Simulation summary

When As4BeSn2Zn (I-4) is calculated with HSE06, the calculated direct gap Eg^dir is 1.15 eV. We ran HSE06 on ZrSn2O6 (Pnnm) and found that its calculated direct gap Eg^dir is 3.61 eV. When Ba2O12Si3Te2 (P213) is calculated with HSE06, the calculated direct gap Eg^dir is 5.27 eV and the calculated Eg^SOC is 5.06 eV. When CeHfO6Sb (P312) is calculated with HSE06, the calculated direct gap Eg^dir is 3.08 eV, the calculated Eg^SOC is 3.04 eV, the ρ_calc is 6.98 g/cm^3 and the decomposition energy (negative if stable) is 26 meV/atom. We ran HSE06 on CsReO4 (Pnma) and found that its calculated direct gap Eg^dir is 5.97 eV and its calculated Eg^SOC is 5.95 eV. When ordered AgIn0.5Ga0.5Te2 (I-4) is calculated with HSE06, the calculated direct gap Eg^dir is 1.08 eV. As measured, AgIn0.5Ga0.5Te2 (alloy, I-42d) has a band gap of 1.12 eV (film, 295 K, optical absorption edge). When byströmite (magnesium antimonate) is calculated with HSE06, the calculated direct gap Eg^dir is 3.20 eV and the calculated Eg^SOC is 3.21 eV. As measured, it has an optical gap of 4.05 eV (the middle of three measurements from 3.86 to 4.3 eV, at an unstated temperature) and a band gap of 4.05 eV (powder, UV-vis diffuse reflectance). When Nd6O12W (R-3) is calculated with HSE06 (remark: 4f levels left out), the calculated direct gap Eg^dir is 4.46 eV. We ran HSE06 on Rb2CdCl4 (I4/mmm) and found that its calculated direct gap Eg^dir is 5.07 eV and its calculated Eg^SOC is 4.56 eV. When tungsten sulfide selenide (P-3m1) is calculated with HSE06+D3, the calculated direct gap Eg^dir is 2.29 eV, the calculated Eg^SOC is 1.06 eV, the ρ_calc is 9.16 g/cm^3 and the decomposition energy (negative if stable) is 10 meV/atom. Measurements on WSeS (P3m1) find an optical gap of 1.84 eV (film, 1 layer, photoluminescence band centre). Measurements on WSeS (alloy, P63/mmc) find an optical gap of 1.77 eV (1 layer, micro-photoluminescence peak). When BaIn2O12P3Rb (P213) is calculated with HSE06, the calculated direct gap Eg^dir is 5.66 eV, the ρ_calc is 4.58 g/cm^3 and the decomposition energy (negative if stable) is -1 meV/atom. We ran HSE06 on LiCu3H4 (I-42m) and found that its calculated direct gap Eg^dir is 2.27 eV, its ρ_calc is 5.07 g/cm^3 and its decomposition energy (negative if stable) is 34 meV/atom. When orthorhombic perovskite barium zirconium trisulfide is calculated with HSE06, the calculated direct gap Eg^dir is 1.80 eV. In experiments on BaZrS3 (Pnma), the band gap is 1.73 eV (perovskite, direct, UV-Vis and photoluminescence). When B3NaSi (R-3m) is calculated with HSE06, the calculated direct gap Eg^dir is 3.56 eV. We ran HSE06 on Mg4Te3I2 (I-4m2) and found that its calculated direct gap Eg^dir is 3.58 eV. When BiSbZn (P41212) is calculated with HSE06, the calculated direct gap Eg^dir is 1.14 eV. When CF6Hf2N2 (P42/mcm) is calculated with r2SCANh, the calculated direct gap Eg^dir is 3.92 eV, the calculated Eg^SOC is 3.90 eV, the ρ_calc is 4.94 g/cm^3 and the decomposition energy (negative if stable) is 112 meV/atom. When GdMoO6Ti (Pmc21) is calculated with r2SCAN+U, the calculated direct gap Eg^dir is 1.38 eV. We ran HSE06 on DyHS (P4/nmm) (remark: 4f levels left out) and found that its calculated direct gap Eg^dir is 0.81 eV. When ordered Mg0.2Zn0.8Te (I-4) is calculated with HSEsol, the calculated direct gap Eg^dir is 2.42 eV, the calculated Eg^SOC is 2.11 eV, the ρ_calc is 5.31 g/cm^3 and the decomposition energy (negative if stable) is 9 meV/atom. We ran HSEsol on wurtzite LiF (P63mc) and found that its calculated direct gap Eg^dir is 9.97 eV, its ρ_calc is 2.22 g/cm^3 and its decomposition energy (negative if stable) is 23 meV/atom. Measurements on LiF (NaCl structure, Fm-3m) find a band gap of 13.6 eV. Measurements on LiF (rock-salt, Fm-3m) find a density of 2.6 g/cm³. When HgSe2 (Pa-3) is calculated with HSE06, the calculated direct gap Eg^dir is 0.23 eV. When Mg4Be16Se17S3 (P-4m2) is calculated with HSE06, the calculated direct gap Eg^dir is 3.37 eV. When GeO4Pt (P2/m) is calculated with HSE06, the calculated direct gap Eg^dir is 1.42 eV.